Simulation summary

SiSn (Pmma), S substituting for Sn, 1 in 16 by RPBE (remark: doubtful: it includes the strain energy of another functional's geometry) → substitutional energy -0.7 eV
ordered Na0.5Li0.5O2 (P2/m) by PBE+D3(BJ) → computed Eg 0.0 eV
PbCd4Se5 (Imm2) by PET-MAD-S 1.6 (machine-learned potential) (remark: without LO-TO splitting) → maximum zone-center phonon frequency (no LO-TO splitting) 183 cm-1
calcium oxide by MACE-MPA-0 (machine-learned potential) → formation energy per atom -3.1 eV/atom [observed: formation enthalpy -3.29 eV/atom (298 K, Kubaschewski thermochemical tables)]
indium(I) iodide, isolated sheet by rSCAN → valence band maximum below the vacuum level 5.1 eV
Co3NiSi8 (Cmmm), Co-site Fe (site 1 of 2), 1 out of 6 by PBEsol → length of lattice vector a 7.533 Å, b 10.65 Å, c-axis lattice parameter 3.764 Å, mean dopant–neighbour distance over the 8 closest atoms 2.292 Å, relative change in volume per atom 0.179 %
Ti3CN2 (P-3m1) by SevenNet-0 (machine-learned potential) → volume per atom 10 Å³ per atom
InGa2As3 (Imm2) by HSEsol → computed direct band gap 0.773 eV
Li6CdCl8 (Fm-3m) by PBE → Poisson's ratio (Hill) 0.263, longitudinal wave speed cL in a polycrystal 4.389 km s⁻¹, vt (polycrystal) 2.489 km s⁻¹, ΘD (elastic) 308.6 K
CuO (P42/mmc), neutral O interstitial, 32-atom cell by PBEsol → average DOS within approximately ±0.4 eV of the Fermi level 0.515 states/eV per atom
Al2Ir (P4/mmm), neutral interstitial H, calculated in a cell of 24 atoms by PBE → maximum displacement of a host atom from its unrelaxed position 0.172 Å
ordered Ge0.5Si0.5O2 (C2221), O-site N (site 1 of 2), 1 out of 16 by HSE06@PBE (remark: doubtful) → computed maximum bandgap in the neighbourhood of the Fermi energy 3.047 eV